## SrPbNb2O6 [P4/mmm]
MACE-MPA-0 (machine-learned potential) results
bulk modulus: 172 GPa

## wurtzite indium(III) nitride
DFT-LDA results
bulk modulus: 146 GPa
lab value: bulk modulus 125 GPa (wurtzite, X-ray diffraction)

## In4GaN2As3 [R3m]
PET-MAD-S 1.6 (machine-learned potential) results
bulk modulus: 77 GPa

## AuIn5S8 [F-43m]
DFT (PBE) results
bulk modulus: 63 GPa

## In4P3As [P3m1]
DFT (PBEsol) results
bulk modulus: 63 GPa

## zinc-blende InSb [F-43m]
DFT (PBEsol) results
bulk modulus: 44 GPa
lab value: bulk modulus 47.4 GPa (zincblende)

## InGaAl2Sb4 [Pm]
PET-MAD-S 1.6 (machine-learned potential) results
bulk modulus: 48 GPa

## Bi3SbSe6 [R3m]
DFT-LDA results
bulk modulus: 47 GPa

## In2Ga3Sb5 [C2]
r2SCAN+SOC results
bulk modulus: 48 GPa

## CuAu-ordered InGaSb2 [P-4m2]
DFT (PBEsol) results
bulk modulus: 47 GPa

## AsS [Fm-3m]
MACE-MPA-0 (machine-learned potential) results
bulk modulus: 75 GPa
lab value: AsS (P21/c): bulk modulus 8.1 GPa (energy-dispersive X-ray diffraction)

## Li2HfMoO6 [R3]
PET-OMAD-S (machine-learned potential) results
bulk modulus: 109 GPa

## IrNi3Ge2Si2 [Pm]
PET-OMat-S (machine-learned potential) results
bulk modulus: 157 GPa

## In6P5As [C222]
GFN1-xTB (tight binding) results
bulk modulus: 65 GPa

## HfZrTiN3 [I4mm]
SevenNet-l3i5 (machine-learned potential) results
bulk modulus: 251 GPa

## LiTiCo6C2 [P4/mmm]
MACE-MPA-0 (machine-learned potential) results
bulk modulus: 191 GPa

## Pt3Au2CuSn6 [P-3m1]
PET-OMat-S (machine-learned potential) results
bulk modulus: 91 GPa

## MgSc2GeO6 [P2_1/c]
DFT (PBEsol) results
bulk modulus: 177 GPa

## In3GaTe4 [P3m1]
PBEsol+D3 results
bulk modulus: 23 GPa

## HgZnSeTe [R3m]
DFT-LDA results
bulk modulus: 53 GPa

## CsTlPb2F6 [R3]
SevenNet-0 (machine-learned potential) results
bulk modulus: 28 GPa

## Pt6ZnIn [P4/mmm]
MACE-MPA-0 (machine-learned potential) results
bulk modulus: 190 GPa

## TiTaCSi [R3m]
MACE-MPA-0 (machine-learned potential) results
bulk modulus: 166 GPa

## MgHgSe2 [P3m1]
DFT (PBE) results
bulk modulus: 44 GPa

## NiCdZn2O4 [Cm]
SevenNet-l3i5 (machine-learned potential) results
bulk modulus: 95 GPa

## cubic strontium hafnate
DFT (PBE) results
bulk modulus: 163 GPa

## ZrNF [F-43m]
vdW-DF-C09 results
bulk modulus: 213 GPa

## CoNi2Cu [P-6m2]
PET-OMat-S (machine-learned potential) results
bulk modulus: 181 GPa

## AuPd3Sn4 [C2/m]
PET-OMat-S (machine-learned potential) results
bulk modulus: 88 GPa

## RuMoCN [P-6m2]
MACE-MPA-0 (machine-learned potential) results
bulk modulus: 288 GPa

## LiTaO3 [Cmcm]
DFT (PBEsol) results
bulk modulus: 74 GPa
lab value: LiTaO3 (R3c): bulk modulus 124.6 GPa (single crystal, 298 K, constant E, Reuss value from measured single-crystal elastic constants)

## ScYAl2O6 [P4/mmm]
MACE-MPA-0 (machine-learned potential) results
bulk modulus: 203 GPa